crystal  space group  case  functional  remark  result  measured
cubic Laves phase ScNi$_2$  -  neutral Sc monovacancy (VSc), 24-atom cell, Ni-rich growth conditions  DFT-PBEsol  -  E$_{form}$ 0.49 eV  -
Ag$_5$CuSn$_6$  R-3  -  PET-OMAD-S (machine-learned potential)  -  Voigt–Reuss–Hill shear modulus 15.07 GPa; Young's modulus E in the Hill approximation 42.16 GPa; elastic stiffness constant C$_{11}$ 83.42 GPa; elastic stiffness constant C$_{12}$ 71.53 GPa; elastic stiffness constant C$_{13}$ 50.86 GPa; elastic stiffness constant C$_{33}$ 114.2 GPa  -
(311) diamond cubic Si surface  -  slab thickness 9.8 Å, H-passivated  DFT-PBE  -  calculated min. direct gap 1.488 eV  bulk Si (Fd-3m): smallest direct gap = 3.4 eV (300 K)
La$_2$CuAl$_7$  P4mm  Fe substituting for Cu (FeCu), site fraction 1/4  SevenNet-0 (machine-learned potential)  -  energy of substitution 0.34 eV  -
ordered Zn$_{0.5}$Cd$_{0.5}$Al$_2$O$_4$  F-43m  neutral O monovacancy (VO) (next to 3 Al and 1 Cd), periodic cell with 28 atoms  HSE06@PBE  -  calculated widest band gap in the vicinity of the Fermi level 2.743 eV; calculated electronic gap between occupied and empty levels 2.743 eV  -
CoIr$_3$Ga$_{12}$  Amm2  -  MACE-MPA-0 (machine-learned potential)  -  mean atomic volume 17.4 Å3/atom  -
FeB-type HfSi  Pnma  (010) surface, 3.8 Å film  PET-OMat-S (machine-learned potential)  -  specific surface energy 1.89 J m-2  -
(010) ordered Hf$_{0.5}$Zr$_{0.5}$O$_2$ surface  P2$_1$/m  5.4 Å thick layer  MACE-MPA-0+D3(BJ) (machine-learned potential)  -  specific surface energy 1.87 J m-2  -
C49-TiSi$_2$  -  -  DFT-PBE  -  heat of formation -0.56 eV/atom  TiSi2 (Fddd): formation enthalpy = -171 kJ/mol (solute-solvent drop calorimetry)
ordered Ga$_{0.4}$Al$_{0.6}$As  P1  neutral Al-on-Ga antisite (AlGa) (site 1 of 2), 30-site supercell, all Δμ = 0 relative to the elemental phases  PBE+D3(BJ)  doubtful: it includes the strain energy of another functional's geometry  E$_{form}$ -0.23 eV  -
HfTiN  Cmmm  (100) surface, 10.4 Å film  DFT-PBEsol  -  specific surface energy 2.31 J m-2  -
(10-10) hexagonal InGaO$_3$ surface  -  11.5 Å thick layer  DFT-PBE  -  ionization potential (IP) 5.90 eV  -